Computed values

formula  space group  system  observed  method  remark  result
(100) Pt₇Ag₃ surface  Amm2  -  -  r2SCAN  -  γ_surf 1.67 J m-2
Cs3Mo2N5  I41  -  -  r2SCAN  -  density ρ 4.77 g/cm³; decomposition energy (negative if stable) 27 meV per atom; cohesive energy of the solid 4.28 eV per atom
(211) Th₂Tl surface  I4/mcm  -  -  PBEsol  -  work function φ 3.66 eV
CaPd₂Zn₉  I4₁/amd  -  -  r2SCAN  -  net magnetic moment μ 0.00 Bohr magnetons per atom
(101̄) PbPt₇(SO₄)₈ surface  P1̄  -  -  r2SCAN  perhaps lowered by a distortion  γ_surf 0.61 J m-2
CoRu  Pmma  dilute Mo solute  -  r2SCAN  -  enthalpy of solution of Mo -0.31 eV; solution energy of Mo at the solubility limit -0.03 eV; change in supercell volume due to one Mo atom 1.5 Å^3
In₂TeS₂  I4₁md  -  -  r2SCAN+rVV10  -  density ρ 4.52 g/cm³; decomposition energy (negative if stable) 35 meV per atom; cohesive energy of the solid 3.41 eV per atom
Hf₂Te  C2/m  -  -  r2SCAN+rVV10  -  bulk modulus B_0 89 GPa
Ru₂Ir  I4/mmm  -  -  r2SCAN  -  density ρ 15.88 g/cm³; decomposition energy (negative if stable) 71 meV per atom; cohesive energy of the solid 6.54 eV per atom; electronic DOS g(E_F) 0.86 per eV per atom
Ta8Al  R-3  -  -  r2SCAN  -  density ρ 15.25 g/cm³; decomposition energy (negative if stable) 79 meV per atom; cohesive energy of the solid 7.50 eV per atom; electronic DOS g(E_F) 1.24 per eV per atom
InAl7N8  Cm  -  -  TASK  -  computed VBM–CBM gap 4.60 eV
GdMgPt  P-62m  -  volume 21.44 Å³/atom (diffraction)  r2SCAN  -  volume per atom 21.6 Å3/atom
Cu₆PbSn  Pmm2  -  -  r2SCAN  -  volume per atom 14.7 Å3/atom
TiVIr2  Cmcm  -  -  r2SCAN  -  bulk modulus B_0 253 GPa
LiMg2IO6  R3  -  -  r2SCAN  -  computed VBM–CBM gap 3.70 eV
(311) CaPt₄Ga₂ surface  P4₂/mnm  -  -  r2SCAN  -  γ_surf 1.43 J m-2
Ba₂Pd₁₀H  Cmm2  -  -  RPBE  +0.57 eV and +0.21 eV on other faces  E_ad of O using RPBE 0.22 eV
GeMoO₂  R3̄m  -  -  r2SCAN  -  volume per atom 11.7 Å3/atom
Na₂AgSb  Cmcm  -  -  an optimally tuned hybrid (PBE-based)  -  tuned short-range Fock exchange fraction α 36.9 %; position variance ⟨r²⟩ − ⟨r⟩² of the tuning Wannier function 3.73 Å²
Sc7Si2Te2  Imm2  -  -  r2SCAN+rVV10  -  volume per atom 22.0 Å3/atom
Li₃Ba₂TaN₄  C2/c  neutral N vacancy, N-rich  -  r2SCAN  -  E_form 4.05 eV
CdCN₂  R3̄m  gap: HSE06  -  the Bethe-Salpeter equation (on r2SCAN's bands)  -  Bethe-Salpeter binding energy E_b of the first singlet exciton 0.364 eV; energy of the first non-dark singlet exciton relative to the lowest singlet 364 meV; exciton singlet–triplet splitting 50.8 meV
Cu₂ZnSiTe₂S₂  Fmm2  -  -  r2SCAN+rVV10  -  bulk modulus B_0 70 GPa
Ag3TaSe4  P-43m  -  -  r2SCAN  -  density ρ 5.63 g/cm³; decomposition energy (negative if stable) -44 meV per atom; cohesive energy of the solid 3.83 eV per atom
TmP  Fm3̄m  -  -  r2SCAN  -  bulk modulus B_0 96 GPa
GeMo4S8  F-43m  -  -  DD-r2SCANH with spin-orbit coupling  -  lowest direct band-to-band transition energy minus band gap in DD-r2SCANH 0.34 eV
Gd₃Co₂Ge₇  Cmmm  -  -  r2SCAN  another defect is cheaper  minimum site-exchange energy of two unlike atoms 1.67 eV
Bi2SnSe4  R-3m  -  -  r2SCAN+rVV10  -  minimum site-exchange energy of two unlike atoms 0.30 eV
LaAu₂Zn₄  P4₂/mnm  -  -  r2SCAN  -  volume per atom 18.5 Å3/atom
S8O  Pca21  -  -  HSE06  -  computed min. direct gap 3.29 eV
In₂SnO₅  Pnma  interstitial Co atom  -  the study of a defect (r2SCAN, against HSE06's band edges)  -  defect formation energy (DFE) with E_F at the center of the band gap, under defect-favoring growth conditions -1.59 eV; midgap interstitial formation energy E_form relative to the elemental phase -1.59 eV
Zr₈BC₇  Fm3̄m  -  -  r2SCAN  -  volume per atom 13.2 Å3/atom